When VReS3Se in P3m1 is calculated with HSE06+D3(BJ), the atomic volume is 15.9 Å³/atom. When ordered GaAs0.25Sb0.75 in R3m is calculated with r2SCAN, the ΔH_f is -0.26 eV/atom. We ran DD-PBE0 on ordered CsK1.5Na0.5H2F in C2 ((001) in-plane biaxial strain of +1.5%) and found that its calculated minimum vertical band gap is 6.180 eV. When Na2ScGaS4 in I-4 is calculated with MS-PBEl, the calculated E_g is 3.05 eV. When bismuth oxide (Bi2O3) in Fdd2 is calculated with LDA, the atomic volume is 23.1 Å³/atom. In the lab, Bi2O3 (P-421c) shows a volume of 16.88 Å³/atom (diffraction). When BaMnSO in P21/m is calculated with LDA+U, the total magnetic moment per atom is 0.00 μ_B/atom. When BaAlSiN3 in P21 is calculated with PBEsol, the incompressibility is 159 GPa. We ran r2SCAN+rVV10 on SrNi4O8 in R-3m and found that its calculated E_g is 0.00 eV. When CsAgCl2 in P4/nmm is calculated with PBEsol (remark: without LO-TO splitting), the highest-frequency Γ mode without LO–TO splitting is 228 cm-1. We ran PBEsol on AlB3As4 in R3m and found that its density of electronic states g(E) within roughly 0.2 eV on either side of the Fermi level is 0.087 states/eV per atom, its Hill shear modulus is 70.86 GPa, its Hill Young's modulus E_H is 174.6 GPa, its C11 is 202.8 GPa, its C12 is 38.51 GPa and its C13 is 60.09 GPa. When Ga2TeS in P-3m1 is calculated with r2SCAN+D4, the calculated minimum vertical band gap is 1.138 eV. When ordered Sn0.6Si0.3Ge0.1 in R3m (uniaxial [11-20] strain of -1%) is calculated with LDA, the calculated E_g is 0.00 eV. We ran r2SCAN+SOC on LaAg2Al2 in I4/mmm ((110) in-plane biaxial strain of -0.75%) and found that its calculated E_g is 0.00 eV. We ran WC on fluorite-type PtSn2 in Fm-3m (-1.2% biaxial strain in the (110) plane) and found that its density of electronic states g(E) within roughly 0.2 eV on either side of the Fermi level is 0.354 states/eV per atom and its Fermi-surface average of v_F is 8.688 10⁵ m/s. When Nb5Pd in Cmmm ((010) in-plane biaxial strain of -2%) is calculated with PBEsol, the density of electronic states g(E) within roughly 0.2 eV on either side of the Fermi level is 0.871 states/eV per atom, the energy relative to the unstrained structure is 11.94 meV atom⁻¹ and the avg. in-plane stress (+ = tension) is -5.528 GPa. When CaPbMo2O8 in I-4 is calculated with PBEsol, the ΔH_f is -2.25 eV/atom. When NaCaMgInBr6 in R3 is calculated with HSE06, the calculated minimum vertical band gap is 4.095 eV and the directional harmonic mean hole mass ⟨1/m_h*⟩⁻¹ is 2.888 m₀. We ran HSE06 on Ag2MnGeS4 in I-4 and found that its total magnetic moment per atom is 0.00 μ_B/atom. When TiP-type zirconium monoarsenide (at a pressure of 5 GPa) is calculated with r2SCAN, the a-axis length is 3.778 Å, the c-axis lattice parameter is 12.78 Å, the crystal density is 6.987 g/cm3, the average distance from each atom to its closest neighbor is 2.674 Å, the minimum first-shell coordination distance d_min of Zr is 2.643 Å and the longest Zr–neighbour distance in the first coordination sphere is 2.767 Å. In the lab, ZrAs (P63/mmc) at ambient pressure shows a = 3.805 Å (powder X-ray diffraction). When Hg6S5Se in P31m is calculated with mBEEF (remark: doubtful: it includes the strain energy of another functional's geometry), the ΔH_f is -0.16 eV/atom. When Rb3AuSeS in R3c (constrained to the K3AuSeS lattice) is calculated with TPSSh, the calculated minimum vertical band gap is 3.328 eV. We ran HSE12s on CaPdCu in Imma and found that its density of electronic states g(E) within roughly 0.2 eV on either side of the Fermi level is 0.264 states/eV per atom. We ran r2SCAN on Cd4Hg2Se2TeS3 in C2 (at a pressure of 6 GPa) and found that its calculated minimum vertical band gap is 0.791 eV. When PdAuCuSn2 in P3m1 is calculated with PBEsol (remark: without LO-TO splitting), the highest-frequency Γ mode without LO–TO splitting is 202 cm-1.